Simulation summary

Eu8CoGa3 (P63mc); PBE+U; a 10.88 Å; lattice constant c 7.489 Å
tetragonal dimolybdenum nitride, (001) plane strained biaxially by +1.2%; GGA-PBEsol; a 4.266 Å; lattice constant c 7.858 Å; mass per unit volume 9.561 g cm⁻³; average nearest-neighbor distance ⟨d$_{NN}$⟩ 2.063 Å; shortest bond length from Mo to its first coordination sphere 2.063 Å; largest Mo–ligand distance in the first coordination shell 2.136 Å; vs observed: unstrained Mo2N (I41/amd): a = 4.2, c = 8 Å (diffraction); unstrained Mo2N (β, tetragonal, I41/amd): density 9.3 g/cm³
NbSi$_2$Ti (Immm), -3.6% [010] uniaxial strain; GGA-PBEsol; a 3.556 Å; length of lattice vector b 4.317 Å; lattice constant c 7.602 Å; mass per unit volume 5.604 g cm⁻³; average nearest-neighbor distance ⟨d$_{NN}$⟩ 2.593 Å; shortest bond length from Nb to its first coordination sphere 2.622 Å
In3GaSe3S (P3m1); PBE+D3(BJ); a 3.926 Å; lattice constant c 16.33 Å; mass per unit volume 5.205 g cm⁻³; average nearest-neighbor distance ⟨d$_{NN}$⟩ 2.585 Å; shortest bond length from Se to its first coordination sphere 2.525 Å; largest Se–ligand distance in the first coordination shell 2.638 Å
CaZnF4 (Cmmm); GGA-PBEsol; a 6.890 Å; length of lattice vector b 7.057 Å; lattice constant c 3.347 Å; mass per unit volume 3.704 g cm⁻³; average nearest-neighbor distance ⟨d$_{NN}$⟩ 2.064 Å
AgInCl4 (C2/m); PBE+D3(BJ); a 11.84 Å; length of lattice vector b 3.819 Å; lattice constant c 6.815 Å; mass per unit volume 4.020 g cm⁻³; average nearest-neighbor distance ⟨d$_{NN}$⟩ 2.563 Å; β angle of the conventional unit cell 102.2 °
CdTe$_3$Zn$_2$ (P3m1), pressurized to 2 GPa; GGA-PBE; a 4.397 Å; lattice constant c 10.87 Å; mass per unit volume 5.713 g cm⁻³; average nearest-neighbor distance ⟨d$_{NN}$⟩ 2.668 Å; average distance from the Cd site to its 4 nearest neighbors 2.785 Å
HfO$_7$Sr$_3$Ti (I4mm); GGA-PBEsol; a 4.006 Å; lattice constant c 20.45 Å; mass per unit volume 6.085 g cm⁻³; average nearest-neighbor distance ⟨d$_{NN}$⟩ 2.123 Å; shortest bond length from Ti to its first coordination sphere 1.917 Å; largest Ti–ligand distance in the first coordination shell 2.003 Å